Calculated properties

When a (001)-oriented slab of WMo₂Si₆ (about 10 Å thick ({100} on the underlying tetragonal axes), with Ti for the outermost Mo) is calculated with PBEsol, the workfunction is 4.44 eV.
Experimentally, ScAlO3 (Pnma) has a volume of 9.30 Å³/atom (293 K, diffraction). We ran PBE on ScAlO₃ (R3c) and found that its cell volume per atom is 10.1 Å^3/atom.
We ran PET-OMAD-S (machine-learned potential) on Ta₃Nb (Fm-3m) and found that its arithmetic mean of the Voigt and Reuss shear moduli is 22.97 GPa, its E_VRH is 65.93 GPa, its frequency of the highest optical mode at Γ in the computed cell is 183.2 cm-1 and its mixing energy relative to Nb and Ta in the Im-3m structure is 3.871 meV atom⁻¹.
We ran rev-vdW-DF2 on a sheet of CrPSe4 (C2/m) (1 layer) and found that its ΔHf is -0.16 eV/atom.
When Zn₃CdS₂SeTe (Cm) is calculated with r2SCAN, the cell volume per atom is 23.9 Å^3/atom.
We ran PBE on the MnCo(11-20) surface (P-6m2) (7.3 Å film) (remark: doubtful) and found that its density of states within about 0.2 eV of the Fermi energy is 1.297 states/eV per atom, its DOS spin polarization near EF is -10.72 % and its highest spin moment of any atom is 3.287 Bohr magnetons.
When the TiNiGeSi(100) surface (Pmn2₁) (3.9 Å film) is calculated with PBE (remark: doubtful), the density of states within about 0.2 eV of the Fermi energy is 0.666 states/eV per atom.
We ran PW91 on the Ta₂NbGe₆(001) surface (C222) (6.7 Å film) (remark: doubtful: it includes the strain energy of another functional's geometry) and found that its γ_surf is 1.73 J/m².
Measurements on PtSe2 (P-3m1) find a volume of 20.18 Å³/atom (diffraction). When 1T-PtSe₂ (P-3m1) is calculated with PBE+D3(BJ), the cell volume per atom is 19.7 Å^3/atom.
When the (010) surface of TiNbSi4 (Amm2) (3.5 Å film) is calculated with MACE-MPA-0 (machine-learned potential), the γ_surf is 1.96 J/m².
When TiV3Al2C2 (P3m1) is calculated with revPBE, the calculated electronic band gap is 0.00 eV.
When Ti₂CO (R-3m) is calculated with MACE-MPA-0 (machine-learned potential) (remark: without LO-TO splitting), the highest-frequency Γ mode without LO–TO splitting is 556 cm-1.
We ran PBEsol on the zincblende HgTe(110) surface (9.3 Å film) and found that its average nearest-neighbor distance ⟨dNN⟩ is 2.759 Å, its distance between the top and bottom atomic planes of the slab is 7.400 Å and its min. internuclear distance is 2.753 Å.
When the zincblende MgSe(110) surface (16.8 Å film) is calculated with r2SCAN, the ionisation energy is 6.50 eV.
When N substituting for O (site 1 of 8) in HfZrTi2O8 (Pm) (12.5% N) is calculated with PBEsol+U, the net spin magnetic moment per cell is 1 Bohr magnetons and the highest spin moment of any atom is 0.765 Bohr magnetons.
When Li₂TaNbO₆ (R3) is calculated with r2SCAN, the calculated electronic band gap is 3.90 eV.
When the (110) surface of TiTaGe2Si2 (F222) (8.4 Å film) is calculated with PBEsol, the density of states within about 0.2 eV of the Fermi energy is 0.610 states/eV per atom.
We ran MACE-MPA-0 (machine-learned potential) on Sc₂AlN₃ (C2/m) (remark: without LO-TO splitting) and found that its highest-frequency Γ mode without LO–TO splitting is 617 cm-1.
We ran PBEsol on C substituting for N (next to 1 Ga and 3 In) in InGa2N3 (P63mc) (1 in 18) and found that its lattice parameter a is 3.289 Å, its lattice parameter c is 16.32 Å, its doped-site bond distance d_avg, averaged over the 4 nearest neighbours is 2.068 Å and its per-atom volume change ΔV/V0 is 0.394 %.
We ran PBEsol on the In₂Ga₃P₅(11-20) surface (R3m) (7.9 Å film) and found that its ionisation energy is 5.33 eV.
As measured, AlP (F-43m) has a = 5.451 Å (sphalerite, 298 K). We ran r2SCAN on zincblende AlP (F-43m) and found that its lattice parameter a is 5.473 Å.
We ran PBE on SrRu₂As₂ (I4/mmm) (remark: doubtful: it includes the strain energy of another functional's geometry) and found that its ΔHf is -0.60 eV/atom.
We ran PBEsol on neutral antisite Sc on the Na sublattice in NaScNCl (R3m) (52-atom cell, from the pure elements) and found that its defect formation enthalpy ΔHf is 0.28 eV.
When YBiGa2O6 (R3) is calculated with r2SCAN (remark: doubtful: it includes the strain energy of another functional's geometry), the energy of mixing ΔE_mix (reference states: BiGaO₃ and YGaO₃, both in space group R3c) is 14.62 meV atom⁻¹.
We ran MACE-MPA-0 (machine-learned potential) on a neutral vacancy on the Te sublattice (next to 3 Ta) in TaWTe₄ (P-6m2) (24-atom cell, from the pure elements) (remark: doubtful: it includes the strain energy of another functional's geometry) and found that its defect formation enthalpy ΔHf is 2.30 eV.
When the Ge₂N₂O(110) surface (Imm2) (11.8 Å film) is calculated with PBE+D3(BJ), the CBM depth below vacuum is 5.13 eV.
When neutral interstitial H in trigonal Se (27-atom cell, from the pure elements) is calculated with WC (remark: doubtful: it includes the strain energy of another functional's geometry), the defect formation enthalpy ΔHf is 0.67 eV.
When the MnFe₆(100) surface (C2/m) (10.1 Å film) is calculated with r2SCAN (remark: doubtful: it includes the strain energy of another functional's geometry), the γ_surf is 2.33 J/m².
When CdMgSSe (Pmm2) is calculated with PBE, the bulk modulus B0 is 50 GPa.
We ran BLYP on a neutral vacancy on the O sublattice (site 2 of 2) in MnCr₂O₄ (I4₁md) (28-atom cell, from the pure elements) (remark: doubtful: it includes the strain energy of another functional's geometry) and found that its defect formation enthalpy ΔHf is 4.49 eV.
When a neutral vacancy on the S sublattice (next to 4 Cd) in MgCd₅S₃Te₃ (Pm) (24-atom cell, from the pure elements) is calculated with MACE-MPA-0 (machine-learned potential), the defect formation enthalpy ΔHf is 2.70 eV.
When the (110) surface of InP (F-43m) is measured, the ionisation energy is 5.69 eV (zincblende, (110) face, 300 K, photoemission). When the cubic InP(110) surface (F-43m) (18.7 Å film) is calculated with WC, the ionisation energy is 5.16 eV.